First-principles data

With optB88-vdW, we obtain for Cu₂SiSe₃ (space group Imm2) an average volume per atom of 22.1 Å³ per atom.
Calculations on ZrIn₂Zn (space group I4/mmm) with PET-OMat-S (machine-learned potential) yield a B_0 of 71 GPa.
Calculations on BaZnO₂ (space group P3₁21) (-3% strain applied along the [11̄00] axis) with HSE06 yield an average volume per atom of 16.7 Å³ per atom. When unstrained BaZnO2 (P3121) is measured, the volume is 17.00 Å³/atom (diffraction).
With r2SCAN, we obtain for Hf₃TaCN₃ (space group Immm) a total EPC strength λ of 1.088 and a mean free path of electrons at 300 K of 3.750 nm.
Calculations on CaSWO₆ (space group P3) with rMS-RPBEl yield a m_e* of 2.05 mₑ.
With r2SCAN, we obtain for La₂Zn₂GeSn (space group P6̄m2) a ρλ product along [001] of 23.85 10⁻¹⁶ Ω m².
With HSE06, we obtain for cubic BaOsO₃ (at 12 GPa) (remark: without LO-TO splitting) a highest-frequency Γ mode without LO–TO splitting of 671 cm⁻¹.
With r2SCAN, we obtain for InAl₂N₃ (space group P3̄m1) (at 6 GPa) a computed band gap E_g of 3.38 eV.